First-principles data

We ran PBE0 on Cd_{In} in hexagonal ordered In₀.₅Ga₀.₅S (P6̄m2) (1 in 8) and found that its computed largest gap near EF is 1.508 eV and its computed energy separation between the highest filled and lowest empty states is 0.000 eV.
We ran PBE on InGa3Al2N6 (P3m1) and found that its computed largest gap near EF is 0.905 eV and its computed energy separation between the highest filled and lowest empty states is 0.905 eV.
We ran PW91 on neutral V_{Ge} (site 1 of 2) in monoclinic Ge₂SiN₄ (Cc) (28-atom cell) and found that its computed largest gap near EF is 1.927 eV and its computed energy separation between the highest filled and lowest empty states is 0.000 eV.
When In_{Al} in rhombohedral ordered Ga₁.₅Al₀.₅O₃ (R3) (1 in 4) is calculated with PBEsol, the computed largest gap near EF is 2.477 eV and the computed energy separation between the highest filled and lowest empty states is 2.477 eV. Measurements on Ga1.5Al0.5O3 (alloy, monoclinic beta, C2/m) find a band gap of 5.15 eV (film, XPS energy loss onset).
When rhombohedral Zn₂SnGeO₆ (R3) is calculated with HSE06@PBE, the computed largest gap near EF is 3.245 eV and the computed energy separation between the highest filled and lowest empty states is 3.245 eV.
When neutral V_{Te} (site 1 of 6) in triclinic CdZn₅Te₆ (P1) (24-atom cell) is calculated with HSE06@PBE, the computed largest gap near EF is 1.857 eV and the computed energy separation between the highest filled and lowest empty states is 1.857 eV.
When neutral V_{O} (site 2 of 5) in triclinic H₅As₃O₁₀ (triarsenic acid) (P1̄) (36-atom cell) is calculated with HSE06@PBE, the computed largest gap near EF is 5.686 eV and the computed energy separation between the highest filled and lowest empty states is 5.686 eV.
When zincblende gallium mononitride is calculated with HSE06@PBE, the computed largest gap near EF is 3.037 eV and the computed energy separation between the highest filled and lowest empty states is 3.037 eV. Experimentally, GaN (F-43m) has a band gap of 3.27 eV (sphalerite).